## MgP₄ [P2₁/c]
DFT (r2SCAN) results
atomic volume: 19.7 Å3/atom
observed: volume 19.46 Å³/atom (diffraction)

## chalcopyrite AgGaSe2 [I-42d]
optB86b-vdW results
atomic volume: 25.0 Å3/atom
observed: volume 24.26 Å³/atom (diffraction)

## AcSBr [P4/nmm], [001] axis strained uniaxially by +2.4%
r2SCANh results
computed E_gap: 4.17 eV

## La₂PdSn [P4/mmm]
GAM results
average DOS within approximately ±0.4 eV of the Fermi level: 1.290 states/eV per atom

## Rb₂TiCl₄Br₂ [I4/m], in the unit cell of Rb₂ZrCl₄Br₂
DD-RSH-CAM results
computed E_gap: 5.50 eV

## LaOs₂Al₂B [P4/mmm]
hybrid DFT (HSE06) results
ΔH_f: -0.64 eV atom⁻¹

## AuCOBr [Pmmn]
DFT (LDA) results
remark: doubtful: it relaxed to a cell whose proportions differ from the given one's by over 8%; without LO-TO splitting
ω_max(Γ): 2151 cm⁻¹

## ordered Rb₁.₂₅K₀.₇₅S [Pm]
PET-MAD-S 1.6 (machine-learned potential) results
ΔH_f: -1.25 eV atom⁻¹

## GeSi₅ [Imm2]
DFT (PBEsol) results
remark: doubtful
average electronic part of the relative permittivity: 13.88
average κ_L at 300 K: 52.92 W/m-K
direction-averaged lattice contribution to the thermal conductivity at 300 K with every element isotopically pure: 57.61 W/m-K
mean long-wavelength refractive index: 3.726

## HfZrPb [P4/nmm]
r2SCAN+SOC results
average DOS within approximately ±0.2 eV of the Fermi level: 0.685 states/eV per atom

## Ti₄AgAl₅ [P4/mmm], in the unit cell of Ni₄AgAl₅
hybrid DFT (HSE06) results
computed E_gap: 0.00 eV

## inverse Heusler Fe₂NiSi
optB88-vdW results
atomic volume: 11.2 Å3/atom

## GeTe₂ [P3̄m1], in the unit cell of SiTe₂
DFT (LDA) results
average DOS within approximately ±0.2 eV of the Fermi level: 0.670 states/eV per atom
avg. Fermi velocity v_F: 6.392 10⁵ m/s

## HfCoNiSi₃ [R3m]
DFT (PBEsol) results
atomic volume: 14.3 Å3/atom

## Cs2TeO4 [I4/mmm]
r2SCAN+D3(BJ) results
electron effective mass m*: 0.72 m_0

## InZrAg [P6₃/mmc]
hybrid DFT (HSE06) results
ΔH_f: -0.23 eV atom⁻¹

## Zn5Se4Te [R3m]
DFT (PBEsol) results
Debye characteristic temperature from elastic data: 261.5 K

## Tl3VSe2S2 [Fmm2]
DFT (PBEsol) results
computed E_gap: 1.27 eV

## SnPt3Se8 [C2/m]
rev-vdW-DF2 results
average DOS within approximately ±0.4 eV of the Fermi level: 0.216 states/eV per atom

## ordered SnS₀.₂Se₀.₄Te₀.₄ [R3m]
PET-OMAD-S (machine-learned potential) results
single-crystal elastic constant C44: 42.93 GPa
isotropic Poisson ratio (VRH): 0.304
polycrystalline P-wave velocity: 3.511 km s⁻¹
polycrystalline shear wave velocity: 1.864 km s⁻¹
Debye characteristic temperature from elastic data: 205.5 K

## Lu₇InO₁₂ [Pm]
DFT (PBEsol) results
remark: without LO-TO splitting
ω_max(Γ): 613 cm⁻¹

## ordered Mg₀.₅Cd₀.₅PtIn [P4̄m2]
DFT (PBEsol) results
average DOS within approximately ±0.2 eV of the Fermi level: 0.410 states/eV per atom

## ordered Cs₀.₅Rb₀.₅In₀.₅Ga₀.₅O₂ [I4̄]
optB88-vdW results
atomic volume: 19.1 Å3/atom

## BaAlAu₂Ga [I4̄m2]
DFT (LDA) results
atomic volume: 21.7 Å3/atom

## TiWC [I41md]
DFT (r2SCAN) results
phonon-limited basal-plane resistivity at 300 K: 30.88 μΩ·cm
c-axis resistivity due to electron-phonon scattering at 300 K: 35.19 μΩ·cm
e-ph coupling constant: 0.371
electron mean free path (EMFP) at 300 K: 6.316 nm

## Ca4PCl5 [C2/m]
DFT (r2SCAN) results
minimum distance from Ca to its nearest neighbors: 2.726 angstrom
longest Ca bond length in the first coordination shell: 2.906 angstrom

## cuprite Cu₂O, +3% isotropic strain within the (110) plane
DFT (PBEsol) results
atomic volume: 12.6 Å3/atom
observed: unstrained Cu2O (Pn-3m): volume 12.96 Å³/atom (diffraction)

## AgZn₂AlTe₄ [I4̄2m]
optPBE-vdW results
computed E_gap: 0.88 eV

## B₄N₃P [Cm], -1.5% isotropic strain within the (001) plane
DFT (r2SCAN) results
computed smallest valence-to-conduction band gap at the same k-point: 1.169 eV

## ilmenite-type ZnTiO3 [R-3], +2.4% biaxial strain in the (0001) plane
rigid-ion Morse (force field) results
atomic volume: 10.7 Å3/atom

## wurtzite ZnS [P63mc], +3% shear strain between [0001] and [11-20]
HSE06+BSE results
refractive index at 589 nm including excitonic effects: 2.587
observed: unstrained ZnS (phase not stated): refractive index 2.4 (Ag-activated)

## MgCo₂Al₃ [P4/mmm]
MACE-MPA-0 (machine-learned potential) results
ΔH_f: -0.38 eV atom⁻¹